Computed values

Task: estimate the r2SCAN result for rhombohedral La6CoRh2Ir (space group R3).
Answer: density of states at the Fermi level with spin-orbit coupling 0.49 per eV per atom and cohesive energy per atom with spin-orbit coupling (SOC) 4.95 eV atom⁻¹

Task: estimate the r2SCAN+rVV10 result for monoclinic TaV2Te6 (space group C2/m) (remark: metallic, and in good metals electrons carry most of the heat).
Answer: Pugh's ratio B/G 1.62, longitudinal sound velocity v_L 2.94 km/s, shear sound velocity 1.71 km/s, average sound velocity 1.90 km/s, Debye temperature 190 K and minimal lattice thermal conductivity (k_min) 0.40 W/m·K

Task: estimate the r2SCAN+U result for monoclinic CsLiPuBr5 (space group C2/c).
Answer: calculated direct band gap 1.85 eV and calculated E_g^SOC 1.75 eV

Q: What does r2SCAN give for Ca4MgB3N6 (space group Im-3m)?
A: The Ca 3d partial density of states at the Fermi level per eV per Ca atom is 1.28, the B 2p partial density of states at the Fermi level per eV per B atom is 0.32 and the N 2p partial density of states at the Fermi level per eV per N atom is 0.16.

Q: What does r2SCAN give for tetragonal VPd5Au4 (space group P4/mmm)?
A: The density of states at the Fermi energy is 0.62 per eV per atom.

Task: estimate the r2SCAN result for cubic Cu3Ru4O12 (space group Im-3) (remark: metallic, and in good metals electrons carry most of the heat).
Answer: Pugh's ratio B/G 2.21, longitudinal sound velocity v_L 7.65 km/s, shear sound velocity 4.06 km/s, average sound velocity 4.54 km/s, Debye temperature 619 K and minimal lattice thermal conductivity (k_min) 1.8 W/m·K

Q: What does r2SCAN+rVV10 give for monoclinic Rb3PrNd2Te6 (space group C2/m)?
A: The average volume of rubidium atoms by Bader partitioning is 29.9 Å^3, the average volume of praseodymium atoms by Bader partitioning is 22.4 Å^3, the average volume of neodymium atoms by Bader partitioning is 21.7 Å^3 and the average volume of tellurium atoms by Bader partitioning is 52.2 Å^3.

Task: estimate the r2SCAN result for tetragonal La2AgAu3Al4 (space group P-4m2).
Answer: density of states at the Fermi level with spin-orbit coupling 0.53 per eV per atom

Q: What does r2SCAN give for hexagonal Ti6RhAs2 (space group P-62m)?
A: The B_0 is 150 GPa.

Q: What does r2SCAN+rVV10 give for tetragonal VSiTe (space group P4/nmm)?
A: The CIELAB lightness is 72, the CIE a* is 1, the CIELAB b* is 2 and the CIELAB chroma is 2.

Q: What does r2SCAN give for tetragonal IrPd4Pt4 (space group I4/mmm)?
A: The nearest-neighbour Ir–Pt distance is 2.75 Å, the closest Pt–Pt contact distance is 2.75 Å and the nearest-neighbour Pd–Pt distance is 2.76 Å.

Task: estimate the r2SCAN result for monoclinic Y2AuGe (space group P2_1/m).
Answer: E_f -0.96 eV atom⁻¹

Task: estimate the r2SCAN+U result for triclinic BaV3O8 (space group P-1).
Answer: elastic constant C44 37.4 GPa, elastic constant C55 41.3 GPa, elastic constant C66 51.8 GPa, elastic constant C14 -24.3 GPa, elastic constant C15 -6.6 GPa and elastic constant C16 0.1 GPa

Task: estimate the r2SCAN+U shifted to the HSE06 gap result for monoclinic KUGeO5 (space group C2/c).
Answer: refractive index at 589 nm for light polarized at 15° to a 1.83, refractive index n along [010] at λ = 589 nm 1.86 and refractive index at 589 nm at 10° to the c axis 1.90

Task: estimate the r2SCAN+rVV10 result for tetragonal La2YScO (space group P4/mmm).
Answer: average volume per atom 25.4 Å³ per atom

Q: What does r2SCAN give for monoclinic PtAuZn4 (space group C2/m)?
A: The interband part of Im ε(ω) at a photon energy of 0.5 eV is 48, the interband part of Im ε(ω) at a photon energy of 0.75 eV is 34, the interband part of Im ε(ω) at a photon energy of 1 eV is 30, the interband part of Im ε(ω) at a photon energy of 1.25 eV is 26, the interband part of Im ε(ω) at a photon energy of 1.5 eV is 19 and the interband part of Im ε(ω) at a photon energy of 2 eV is 14.

Task: estimate the r2SCAN result for orthorhombic Y5Mg4Pt2 (space group Pbam).
Answer: E_f -0.61 eV atom⁻¹

Task: estimate the r2SCAN result for tetragonal BaLa2Ta2N6 (space group I4/mmm).
Answer: interband part of Im ε(ω) at a photon energy of 3 eV 4.2 and interband part of Im ε(ω) at a photon energy of 5 eV 7.5

Q: What does r2SCAN give for orthorhombic CaCu5P2 (space group Immm)?
A: The B_0 is 114 GPa.

Task: estimate the r2SCAN result for tetragonal Th2ScNi2 (space group P4/mbm).
Answer: absorption cross section per unit volume of a small sphere in water from 400 to 700 nm 14 μm²/μm³ and absorption cross section per unit volume of a small sphere in water from 700 to 1350 nm 3.9 μm²/μm³

Q: What does r2SCAN give for tetragonal MgRh4CuGa2 (space group P4/mmm)?
A: The absorption cross section per unit volume of a small sphere in water from 400 to 700 nm is 18 μm²/μm³ and the absorption cross section per unit volume of a small sphere in water from 700 to 1350 nm is 6.9 μm²/μm³.

Task: estimate the r2SCAN result for monoclinic CrFe5Ni6 (space group C2/m).
Answer: average volume per atom 11.3 Å³ per atom

Q: What does r2SCAN give for the 197Au Mössbauer spectrum of cubic HfNi4Au (space group F-43m)?
A: The Au quadrupole splitting is 0.00 mm/s.

Task: estimate the r2SCAN+rVV10 result for monoclinic RbFeZrSe3 (space group P2_1/m).
Answer: nearest-neighbour Fe–Se distance 2.42 Å, nearest-neighbour Zr–Se distance 2.70 Å and nearest-neighbour Rb–Se distance 3.36 Å

Task: estimate the r2SCAN+rVV10 result for C4H18N2O9P2 (space group P-1).
Answer: average volume per atom 8.2 Å³ per atom
As measured, it has a volume of 8.70 Å³/atom (diffraction).

Task: estimate the r2SCAN result for Sc3TiCu2 (space group P4mm).
Answer: optical reflectivity R at 450 nm 42 %, optical reflectivity R at 550 nm 49 %, optical reflectivity R at 633 nm 56 % and optical reflectivity R at 650 nm 57 %

Q: What does r2SCAN+rVV10 give for orthorhombic CsBa2US5 (space group Immm)?
A: The average volume per atom is 32.4 Å³ per atom.

Q: What does HSE06 give for orthorhombic LiYb2F7 (space group Cmm2)?
A: The calculated direct band gap is 6.67 eV.

Q: What does r2SCAN give for Hf6PdGe2 (space group P-62m)?
A: The absorption cross section per unit volume of a small sphere in water from 400 to 700 nm is 14 μm²/μm³ and the absorption cross section per unit volume of a small sphere in water from 700 to 1350 nm is 4.9 μm²/μm³.

Q: What does r2SCAN+rVV10 give for monoclinic TcSe3O4 (space group Pm)?
A: The average volume of technetium atoms by Bader partitioning is 11.1 Å^3, the average volume of selenium atoms by Bader partitioning is 25.8 Å^3 and the average volume of oxygen atoms by Bader partitioning is 17.2 Å^3.

Task: estimate the r2SCAN result for orthorhombic Mn2PtN (space group Pmmn).
Answer: number of electrons in occupied 3d states per Mn atom 5.4, band center ε_3d − E_F of occupied Mn states -3.38 eV, number of electrons in occupied 5d states per Pt atom 9.1, band center ε_5d − E_F of occupied Pt states -3.27 eV, number of electrons in occupied 2p states per N atom 4.4 and band center ε_2p − E_F of occupied N states -5.44 eV

Task: estimate the r2SCAN result for orthorhombic Cs2CdSn (space group Cmcm).
Answer: energy separation ΔE to the next valence band 0.44 eV